Compound & Space group & System & Functional & Remark & Total magnetic moment per atom [μB per atom] & measured \\
\hline
Rb$_{2}$ReCl$_{6}$ & Fm$\bar{3}$m & - & HSE06 & not the ground state & 0.33 & - \\
gamma-MnSe & - & - & PBEsol+U & not the ground state & 2.50 & - \\
Rh2TbGe2 & I4/mmm & - & MVS & - & 1.25 & saturation moment per atom 1.76 μB (in a saturating field, 1.5 K, extraction magnetometry) \\
BaMo$_{2}$F$_{8}$ & Immm & (010) face, slab thickness = 12.5 Å & BEEF-vdW & not the ground state & 0.55 & - \\